Computed values

- ZnMg in P4/mmm: PET-OMAD-S (machine-learned potential) (remark: doubtful) average volume per atom 17 Å³ per atom
- ordered Mg0.5Zn0.5O in P4/mmm, +0.75% biaxial strain in the (001) plane: WC average volume per atom 10 Å³ per atom
- SnGe2Te3 in P4/mmm, at 8 GPa: r²SCAN average volume per atom 25 Å³ per atom
- RuAg in P4/mmm: PBEsol average volume per atom 15 Å³ per atom
- Li2TaOF5 in P31: PBE average volume per atom 11 Å³ per atom
- VCSi in Fdd2, at 1.5 GPa: PBE average volume per atom 10 Å³ per atom
- WMoSe2Te2 in P3m1: SevenNet-0+D3(BJ) (machine-learned potential) average volume per atom 22 Å³ per atom
- rutile NiF2, -1.6% biaxial strain in the (001) plane: PBEsol average volume per atom 11 Å³ per atom [lab value: unstrained NiF2 (P42/mnm): volume = 11.11 Å³/atom (diffraction)]